DFT results

Task: estimate the LDA result for ε-FeSi in No. 198 (biaxially strained by +1% in the (111) plane).
Answer: cell volume per atom 10.7 Å^3/atom

Q: What does r2SCAN+rVV10 give for Bi2Sr2Te5 in No. 164?
A: The cell volume per atom is 36.9 Å^3/atom.

Q: What does GFN1-xTB (tight binding) give for cubic InN (uniaxial strain ε = +3% along [110])?
A: The cell volume per atom is 17.6 Å^3/atom.
Experimentally, unstrained InN (P63mc) has a volume of 15.39 Å³/atom (diffraction).

Q: What does SevenNet-l3i5 (machine-learned potential) give for NiCoFe2 in No. 51 (biaxially strained by +1% in the (010) plane)?
A: The cell volume per atom is 11.5 Å^3/atom.

Q: What does SCAN give for TiN in No. 194?
A: The cell volume per atom is 9.5 Å^3/atom.
Measurements on TiN (Fm-3m) find a volume of 9.51 Å³/atom (diffraction).

Q: What does MACE-MPA-0 (machine-learned potential) give for Ga2PAs in No. 26 (uniaxial strain ε = +3.6% along [010])?
A: The cell volume per atom is 22.7 Å^3/atom.

Q: What does MACE-MPA-0 (machine-learned potential) give for Ru7Co in P4/mmm?
A: The cell volume per atom is 13.6 Å^3/atom.

Task: estimate the PET-OMat-S (machine-learned potential) result for Pt2GeSi in No. 123 (P = 8 GPa).
Answer: cell volume per atom 14.9 Å^3/atom

Q: What does PET-OMat-S (machine-learned potential) give for SnGeTe2 in No. 123 (biaxially strained by +2% in the (100) plane)?
A: The cell volume per atom is 30.8 Å^3/atom.

Q: What does PET-MAD-S 1.6+D3(BJ) (machine-learned potential) give for Ba2ZrTiO6 in Amm2 (-1% biaxial strain in the (100) plane)?
A: The cell volume per atom is 13.7 Å^3/atom.

Q: What does PBE give for Tl3As5O9 in No. 157?
A: The cell volume per atom is 22.3 Å^3/atom.

Task: estimate the PBE result for C2Si3 in No. 12.
Answer: cell volume per atom 11.9 Å^3/atom

Q: What does Buckingham (force field) give for TiO2 in P3121?
A: The cell volume per atom is 21.4 Å^3/atom.
In the lab, TiO2 (P42/mnm) shows a volume of 10.39 Å³/atom (300 K, diffraction).

Q: What does PBEsol give for InScN2 in No. 156?
A: The cell volume per atom is 11.8 Å^3/atom.

Task: estimate the PBEsol result for MnCaO3 in No. 148.
Answer: cell volume per atom 11.3 Å^3/atom

Q: What does MACE-MPA-0 (machine-learned potential) give for LiNdOS in No. 129?
A: The cell volume per atom is 16.9 Å^3/atom.

Q: What does LDA give for AlInS3 in No. 194 (uniaxial strain ε = -1% along [11-20])?
A: The cell volume per atom is 19.9 Å^3/atom.

Task: estimate the r²SCAN result for SnCuAg2 in No. 31 (biaxially strained by -1.5% in the (001) plane).
Answer: cell volume per atom 17.1 Å^3/atom

Q: What does PBE+D3(BJ) give for AlN?
A: The cell volume per atom is 10.3 Å^3/atom.
Experiment gives it a volume of 10.43 Å³/atom (diffraction).

Task: estimate the PBEsol result for TiSnSr2O6 in No. 123.
Answer: cell volume per atom 12.6 Å^3/atom

Q: What does MACE-MPA-0 (machine-learned potential) give for Ag6MgP4 in No. 187?
A: The cell volume per atom is 17.7 Å^3/atom.

Q: What does PET-MAD-S 1.6 (machine-learned potential) give for B1 ZnS?
A: The cell volume per atom is 16.2 Å^3/atom.
As measured, ZnS (16-layer polytype, P63mc) has a volume of 19.78 Å³/atom (diffraction).

Task: estimate the PBEsol result for Ti2ZrBa3O9 in No. 164.
Answer: cell volume per atom 13.3 Å^3/atom

Q: What does GFN1-xTB (tight binding) give for InAs in Cmcm (remark: doubtful: it relaxed to a cell whose proportions differ from the given one's by over 8%)?
A: The cell volume per atom is 18.5 Å^3/atom.
Experimentally, InAs (F-43m) has a volume of 27.79 Å³/atom (diffraction).